Computed values

## monoclinic AlBiO3 in C2/m, #12, (001) surface plane, 13.5 Å slab
PBE results
mean NN distance: 1.989 Å
slab thickness between the outermost nuclei: 11.04 Å
minimum atomic pair distance r_min: 1.883 Å

## AlNbO4 in Cmc21
r²SCAN results
remark: doubtful
hole eff. mass (directional harmonic avg.): 1.423 m₀

## trigonal ordered ZnSe0.5Te0.5 in P3m1, #156
PBEsol results
computed band gap E_g: 0.47 eV
experiment: ZnSe0.5Te0.5 (alloy, F-43m): band gap = 2.3 eV

## TaNbC2 in C2/m
PET-OMat-S (machine-learned potential) results
formation energy: -0.59 eV atom⁻¹

## monoclinic CdSb4 in P2_1/c, #14, (001) surface plane, 4.5 Å slab
RPBE results
VBM depth below vacuum: 3.96 eV

## hcp Au
SevenNet-0 (machine-learned potential) results
V/N: 18.2 Å³/atom
experiment: volume = 17.77 Å³/atom (diffraction)

## P-AuBr, free-standing 2D crystal, 3-layer
r²SCAN+D3(BJ) results
m_e*: 0.71 m₀

## AuIn in P4/mmm, (110) surface, 7.8 Å film
PET-OMAD-S (machine-learned potential) results
surface formation energy: 0.47 J m⁻²

## α-GeTe, (11-20) surface plane, 8.3 Å slab
MACE-MPA-0 (machine-learned potential) results
surface formation energy: 0.23 J m⁻²

## InAlAsSb in R3m, (11-20) surface, 8.6 Å film
PBEsol results
computed direct band gap: 1.058 eV

## hexagonal ordered Mg0.5Zn0.5O in P-6m2, #187, Zn_{Mg}⁰ defect, pure-element reservoirs, 32-atom supercell
LAK results
remark: doubtful: it includes the strain energy of another functional's geometry
energy of formation: 2.57 eV

## rhombohedral AlCu in R-3m, #166
PBEsol results
DOS within ~0.4 eV of E_F: 0.335 states/eV per atom

## rhombohedral ZnHgSeTe in R3m, #160
PET-MAD-S 1.6 (machine-learned potential) results
G_VRH: 18.30 GPa
E_Hill: 48.58 GPa
C11: 74.98 GPa
C12: 33.20 GPa
C13: 29.62 GPa
C33: 87.67 GPa

## orthorhombic ordered PtSn0.5Si0.5 in Pmn2_1, #31
LDA results
computed band gap E_g: 0.00 eV

## monoclinic Al3Ga2InN6 in Cm, #8
HSE06@PBE results
computed largest gap near E_F: 3.228 eV
computed HOMO-LUMO gap: 3.228 eV

## rock-salt RbCl in Fm-3m, (001) surface, 16.3 Å film
PBEsol results
E_vac − E_CBM: 1.26 eV
experiment: RbCl (Fm-3m): electron affinity = 0.5 eV (film, photoelectric yield with synchrotron radiation)

## Cs3SrPb2Cl9 in P-3m1
PET-OMAD-S (machine-learned potential) results
formation energy: -1.80 eV atom⁻¹

## hexagonal Nb2Al in P6_3/mmc, #194, V_{Al}⁰ defect, 36 atoms/cell
PBEsol results
average displacement of first-nearest-neighbor atoms away from the defect site: -0.213 Å
max. displacement of host atoms: 0.746 Å

## orthorhombic ordered Ga0.5Al0.5N in C222, #21, biaxial ε_∥ = -0.5% in (110) ∥ {100}_cubic
r²SCAN results
computed largest gap near E_F: 3.183 eV
computed HOMO-LUMO gap: 3.183 eV

## tetragonal BiAlW in I4mm, #107, (100) surface plane, 8.8 Å slab
PBE results
surface formation energy: 1.46 J m⁻²

## orthorhombic ordered In0.5Ga0.5N in Pmc2_1, #26, (010) surface plane, 5.9 Å slab
HSE06@PBE results
E_vac − E_CBM: 4.27 eV

## WSiGe in Pmmn, (010) surface, 16.1 Å film
PBE results
computed band gap E_g: 0.00 eV

## Bi2Sb2SeSTe4, neutral Te vacancy (site 4 of 4) in a sheet, 20-atom cell, from the pure elements
PBE results
energy of formation: 1.22 eV

## monoclinic BiNa6SbO8 in P2, #3
LAK results
remark: doubtful: it includes the strain energy of another functional's geometry
formation energy: -1.76 eV atom⁻¹

## rhombohedral In2PBi in R3m, #160
PBE results
formation energy: -0.03 eV atom⁻¹

## rock-salt RbBr in Fm-3m, (110) surface, 9.9 Å film
LDA results
E_vac − E_CBM: 2.10 eV

## monoclinic ordered W0.5Mo0.5Si2 in P2, #3, P_{Si} defect (site 8 of 8), 8.33% P-doped
rSCAN results
computed HOMO-LUMO gap: 0.000 eV

## Mn in Fm-3m, (001) surface, 10.5 Å film
LDA results
remark: doubtful
computed band gap E_g: 0.00 eV
experiment: bulk Mn (P4132): band gap = 0 eV (a metal, no gap)

## orthorhombic ordered W0.25Mo0.75Se2 in Pmm2, #25, V_{Se}⁰ defect (site 3 of 4), 24 atoms/cell
HSE06 results
computed largest gap near E_F: 0.645 eV
computed HOMO-LUMO gap: 0.645 eV

## orthorhombic Al2Ru3Nb in Cmmm, #65, Ru_{Nb}⁰ defect, pure-element reservoirs, 24-atom supercell
PET-OMAD-S (machine-learned potential) results
energy of formation: 2.30 eV

## cubic ordered Zn0.75Cd0.25O in P-43m, #215
HSE06 results
computed band gap E_g: 1.84 eV
experiment: Zn0.75Cd0.25O (alloy, P63mc): band gap = 2.46 eV (film, near-band-edge luminescence)

## B2 MgY in Pm-3m, Ag substituting for Y, 1 in 16
r²SCAN results
ΔE_sub: 0.81 eV